DFT results

L12 TiRh3 / SCAN / atomic volume 13.9 Å3/atom [lab value: volume = 13.96 Å³/atom (diffraction)]
Cu3AsTe2Se2 [No. 5] / MS1 / atomic volume 23.6 Å3/atom
α-cristobalite GeO2 [P41212], -1% biaxial strain in the (100) plane / revM06 / calculated E_gap 7.64 eV [lab value: unstrained GeO2 (rutile, P42/mnm): optical gap = 5.35 eV (direct-allowed transition)]
Sr2TiNbO6 [I4/m] / DFT-PBEsol / stiffness matrix element C33 358.3 GPa / stiffness matrix element C44 46.32 GPa / Voigt-Reuss-Hill Poisson ratio ν_VRH 0.310 / longitudinal wave velocity of the polycrystalline aggregate 7.140 km s⁻¹ / vt (polycrystal) 3.745 km s⁻¹ / θD^el 539.4 K
Sc4AgAl3 [Pmmm] / rev-vdW-DF2 / near-Fermi-level density of states (DOS, window half-width ≈ 0.2 eV) 0.710 states/eV per atom
MgLi2SnSSe3 [Cm] / DFT-PBEsol / θD^el 221.6 K
Hf2SSe2Te [P3m1] / r2SCAN+rVV10 / E_f -1.47 eV atom⁻¹
hydrogen [No. 194] / r2SCAN+D3(BJ) / calculated E_gap 9.42 eV [lab value: H2 (solid, P63/mmc): optical gap = 11.1 eV (solid hydrogen, absorption edge, approximate)]
CdHgZn2Te4 [No. 156] / Stillinger-Weber (force field) / shear modulus (VRH average) 19.01 GPa / Young's modulus E in the Hill approximation 50.43 GPa / stiffness matrix element C11 80.51 GPa / stiffness matrix element C12 37.82 GPa / stiffness matrix element C13 31.97 GPa / stiffness matrix element C33 72.38 GPa
SnTe3 [No. 123] / SevenNet-0 (machine-learned potential) / E_f -0.14 eV atom⁻¹
MgHg2ZnTe4 [No. 115] / DFT-PBEsol / atomic volume 32.5 Å3/atom
K2NaNbO8 [No. 121] / AM05 / atomic volume 14.2 Å3/atom